First-principles data

At the PBE0 level, a neutral missing oxygen atom (6-fold site) in trigonal Fe2SrBa3O9 (space group P-3m1) (45-atom simulation cell) (remark: not the ground state) shows a calculated widest gap near the Fermi level of 2.103 eV, a calculated gap between filled and empty levels of 2.103 eV, a net spin moment of the cell of 20 μB and a largest spin moment on one atom of 3.186 μB. According to PBEsol+U, cubic SrTiO3 (space group Pm-3m) has a calculated widest gap near the Fermi level of 2.257 eV and a calculated gap between filled and empty levels of 2.257 eV. Experiment gives SrTiO3 (Pm-3m) a band gap of 3.3 eV (perovskite). At the r²SCAN+rVV10 level, a silver atom occupying a titanium lattice site in ramsdellite TiO2 (on 1 of 8 sublattice sites) (remark: doubtful) shows a calculated widest gap near the Fermi level of 1.369 eV. Experimentally, undoped TiO2 (anatase, I41/amd) has a band gap of 3.2 eV. According to HSE06 hybrid DFT, a barium atom occupying a calcium lattice site in alpha-CaF2 (Ba doping level: 12.5%) has a calculated widest gap near the Fermi level of 9.015 eV and a calculated gap between filled and empty levels of 9.015 eV. In the lab, undoped CaF2 (Fm-3m) shows a band gap of 12.6 eV. According to r2SCAN meta-GGA, a neutral sulfur antisite on the selenium site (site 1 of 4) in monoclinic Cd6SSe4Te (space group Cm) (36-atom simulation cell) has a calculated widest gap near the Fermi level of 0.876 eV and a calculated gap between filled and empty levels of 0.876 eV. According to HSE06 hybrid DFT, Cl substituting for S (10-fold site) in Sr2Sb2O2S3 (space group C2/m) (1 in 9) has a calculated widest gap near the Fermi level of 1.087 eV and a calculated gap between filled and empty levels of 0.000 eV. Experimentally, undoped Sr2Sb2O2S3 (P21/c) has a band gap of 2.44 eV (powder, diffuse reflectance). According to DFT (PBEsol), Zr substituting for Ta in KTaO3 (space group Pm-3m) (1 in 8) has a calculated widest gap near the Fermi level of 2.123 eV and a calculated gap between filled and empty levels of 0.000 eV. In experiments on undoped KTaO3 (perovskite, Pm-3m), the band gap is 3.6 eV. At the BLYP level, a magnesium atom occupying an aluminum lattice site (site 1 of 4) in orthorhombic Al7P6As (space group Imm2) (on 1 of 14 sublattice sites) (remark: doubtful: the moment doesn't fit the electron count, so bands are partly filled on this k-mesh) shows a calculated widest gap near the Fermi level of 1.421 eV and a calculated gap between filled and empty levels of 0.000 eV. According to r2SCAN meta-GGA, rhombohedral RuCa3O6 (space group R-3) has a calculated widest gap near the Fermi level of 0.627 eV and a calculated gap between filled and empty levels of 0.000 eV. According to HSE06 hybrid DFT, a neutral missing chromium atom in orthorhombic perovskite CrScO3 (40-atom simulation cell) (remark: not the ground state; doubtful) has a calculated widest gap near the Fermi level of 1.265 eV. At the BEEF-vdW level, an iron atom occupying a manganese lattice site in rhombohedral MnCdBr4 (space group R-3m) (on 1 of 4 sublattice sites) shows a calculated widest gap near the Fermi level of 0.678 eV and a calculated gap between filled and empty levels of 0.000 eV. At the HSE06 hybrid DFT level, a copper atom occupying an indium lattice site in corundum-type In2O3 (Cu doping level: 6.25%) shows a calculated widest gap near the Fermi level of 2.607 eV, a calculated gap between filled and empty levels of 2.607 eV, a net spin moment of the cell of 2 μB and a largest spin moment on one atom of 1.072 μB. In the lab, undoped In2O3 (corundum (α), R-3c) shows an optical gap of 3.7 eV.